Calculated properties

* Pd2Sn3 in P63/mmc, #194: SevenNet-l3i5 (machine-learned potential) bulk elastic modulus 78 GPa
* CePdSi in P63/mmc, #194: r2SCAN bulk elastic modulus 106 GPa
* CsNa2As in Pmmn: MACE-MPA-0 (machine-learned potential) bulk elastic modulus 14 GPa
* CdZn5Se4Te2 in P31m, #157: SevenNet-l3i5 (machine-learned potential) bulk elastic modulus 50 GPa
* IrMn2Al3 in P4/mmm, #123: SevenNet-0 (machine-learned potential) bulk elastic modulus 95 GPa
* CsCl-type NpAs in Pm-3m: PBEsol bulk elastic modulus 109 GPa; vs measured: NpAs (Fm-3m): bulk modulus = 70 GPa (high-pressure X-ray diffraction)
* TiV2N in P4/nmm, #129, same cell size and shape as ZrV2N: PET-OMat-S (machine-learned potential) bulk elastic modulus 135 GPa
* In4AlP2Sb3 in C2, #5: PET-OMAD-S (machine-learned potential) bulk elastic modulus 52 GPa
* HfZrIr2Co2In2 in P-4m2, #115: MACE-MPA-0 (machine-learned potential) bulk elastic modulus 171 GPa
* Sr4Al5Sn in Amm2, #38, same cell size and shape as Sr4Al5Ga: SevenNet-0 (machine-learned potential) bulk elastic modulus 35 GPa
* UCu2Si2 in P4/nmm, #129: PET-OMat-S (machine-learned potential) bulk elastic modulus 120 GPa
* KLaTe4 in P4/nbm: PET-OMat-S (machine-learned potential) bulk elastic modulus 23 GPa
* YMnTiSn2 in I-4m2, #119: MACE-MPA-0 (machine-learned potential) bulk elastic modulus 65 GPa
* Pd5Li2Sb in I4/mmm, #139: PBEsol bulk elastic modulus 118 GPa
* ZrIr in P4/mmm, #123: PET-OMat-S (machine-learned potential) bulk elastic modulus 182 GPa
* ZnAl2Se2S2 in P-4: PET-OMat-S (machine-learned potential) bulk elastic modulus 41 GPa
* La2FeGaC in P4/mmm, #123: PET-OMat-S (machine-learned potential) bulk elastic modulus 81 GPa
* Y2AuZn3 in P4mm, #99: HSE12 bulk elastic modulus 69 GPa
* MnCuZn6 in Fm-3m, #225: MACE-MPA-0 (machine-learned potential) (remark: not the ground state) bulk elastic modulus 89 GPa
* Al2GaTe3 in C2/m, #12: PET-OMAD-S+D3(BJ) (machine-learned potential) bulk elastic modulus 31 GPa
* Ca8BiPTe4Br2 in C222, #21: PET-OMat-S (machine-learned potential) bulk elastic modulus 35 GPa
* Hf4Ga2GeC in P-3m1: SevenNet-l3i5 (machine-learned potential) bulk elastic modulus 119 GPa
* Y4Te3S4 in C2/m: PET-OMat-S (machine-learned potential) bulk elastic modulus 48 GPa
* Ti2Fe7 in Fmmm: EAM (force field) bulk elastic modulus 167 GPa
* BaMgCu in P4/nmm, #129: PBEsol bulk elastic modulus 20 GPa
* In5GaP4Sb2 in Pm, #6: PET-OMAD-S (machine-learned potential) bulk elastic modulus 56 GPa
* Na3TaSe4 in I-42m: PBEsol bulk elastic modulus 20 GPa
* AuAlGeSe4 in I-4, #82: PET-OMAD-S (machine-learned potential) bulk elastic modulus 38 GPa
* Na2MnF6 in P-31m: PBEsol bulk elastic modulus 45 GPa
* Au3Cu in Pmmn: EAM (force field) bulk elastic modulus 199 GPa
* MnFe3PdPt5 in Pmm2, #25, same cell size and shape as MnFe3PdNi5: MACE-MPA-0 (machine-learned potential) bulk elastic modulus 463 GPa
* Sn4C2TeSe in P-6m2, #187: r2SCAN bulk elastic modulus 82 GPa